tetragonal Li4Zr2SiGeO10 [P-4m2] (on the lattice of Li4Ti2SiGeO10) was studied in mBJ, where its calculated bandgap equals 6.34 eV.
Within PBE, tetragonal Zn2PCl [P-4m2] is found to have a calculated bandgap of 0.20 eV.
monoclinic palladium nickel germanide PdNi3Ge4 [Pm] was studied in PBEsol, where its V/N equals 13.8 Å³/atom.
Within PET-OMat-S (machine-learned potential), monoclinic yttrium ruthenium iron silicide Y2Ru3Fe3Si4 [P2/m] is found to have a VRH shear modulus G of 83.39 GPa and an isotropic Young's modulus in the Voigt–Reuss–Hill (VRH) scheme of 212.1 GPa.
Within SCAN, orthorhombic TiSi (titanium monosilicide) [Cmmm] (+2% biaxial strain in the (001) plane) is found to have a calculated bandgap of 0.00 eV. Experiment gives unstrained TiSi (Pnma) a band gap of 0 eV (metallic, no gap).
trigonal Al3NPAs [P3m1] was studied in PBE+D3, where its formation energy per atom equals -0.50 eV/atom.
Within PBE, a 2D form of ZrS2 (zirconium disulfide) is found to have an ionization potential (IP) of 6.45 eV.
Within SCAN, CoNiZnSn [P4mm] (-2.4% biaxial strain in the (001) plane) is found to have a magnetic moment of 0.33 Bohr magnetons per atom.
Mg3ZnO4 [Cm] was studied in PBEsol, where its V/N equals 11.1 Å³/atom.
hexagonal palladium cobalt ruthenium germanide PdCo2RuGe2 [P-6m2] (at 20 GPa) was studied in PET-OMat-S (machine-learned potential), where its V/N equals 12.2 Å³/atom.
Within r2SCAN, SrW6O18 [P6/mmm] (remark: doubtful: it includes the strain energy of another functional's geometry) is found to have a formation energy per atom of -2.37 eV/atom.
Within vdW-DF-C09, monoclinic cobalt nickel silicide CoNi3Si8 [C2/m] (-1% biaxial strain in the (100) plane) is found to have a DOS near EF (about ±0.4 eV) of 0.203 states/eV per atom, a strain-induced change in total energy of 2.471 meV atom⁻¹ and a direction-averaged in-plane stress σip (positive for tension) of -3.229 GPa.
Within LDA, trigonal ZrSSe [P3m1] is found to have a calculated direct band gap of 1.108 eV.
Within PET-OMat-S (machine-learned potential), Li2CuBr3 [P-3m1] is found to have a formation energy per atom of -1.15 eV/atom.
cubic lithium gallium carbide LiGaC [F-43m] was studied in r2SCAN, where its electron band mass equals 0.29 m0.
Within rSCAN, GaAs (gallium arsenide) (-0.75% biaxial strain in the (001) plane) is found to have a V/N of 22.7 Å³/atom. Measurements on unstrained GaAs (F-43m) find a volume of 22.59 Å³/atom (diffraction).
Within PBE, Pb8C7Ge [P3m1] (at 6 GPa) is found to have a DOS near EF (about ±0.4 eV) of 0.190 states/eV per atom.
tetradymite-type Sb2SeTe2 was studied in PBE+D3(BJ), where its calculated density equals 6.466 g cm⁻³, its mean nearest-neighbour (NN) spacing equals 2.986 Å, its lattice parameter a equals 4.187 Å, its length of lattice vector c equals 29.31 Å and its minimum pair distance r_min around Sb sites equals 2.984 Å. When it is measured, a = 4.188, c = 29.937 Å (tetradymite type).
Within PBEsol, tetragonal AgO (silver(II) oxide) [P4_2/mmc] (remark: without LO-TO splitting) is found to have a maximum zone-center phonon frequency (no LO-TO splitting) of 474 cm^-1.
monoclinic SiBr4 (silicon tetrabromide) [P2_1/c] (+1.5% biaxial strain in the (100) plane, other dimensions held) was studied in LDA, where its hole effective mass (harmonic mean over directions) equals 2.210 m0.
trigonal Cd3SSeTe [P3m1] was studied in B3LYP, where its calculated direct band gap equals 1.087 eV.
Within PBEsol, monoclinic yttrium scandium indium nitride YSc4In2N7 [Cm] (+3.6% uniaxial strain along [010]) is found to have a maximum distance from In to its first-shell neighbors of 2.415 Å and an average transverse strain of -0.722 %.
Within r2SCAN, cobalt pentlandite (Co9S8) (+2% biaxial strain in the (001) plane) is found to have a calculated density of 5.553 g cm⁻³, a mean nearest-neighbour (NN) spacing of 2.140 Å, a shortest S–neighbor distance in the first coordination shell of 2.100 Å, a maximum distance from S to its first-shell neighbors of 2.398 Å and an ε⊥ (normal to the (001) plane) of -1.366 %. In the lab, unstrained Co9S8 (cobalt pentlandite, Fm-3m) shows a density of 5.22 g/cm³ (from X-ray cell, natural mineral).
Within PBEsol, orthorhombic La-Bi compound LaBi2 [Cmce] (on the lattice of YBi2) is found to have a DOS near EF (about ±0.4 eV) of 0.423 states/eV per atom.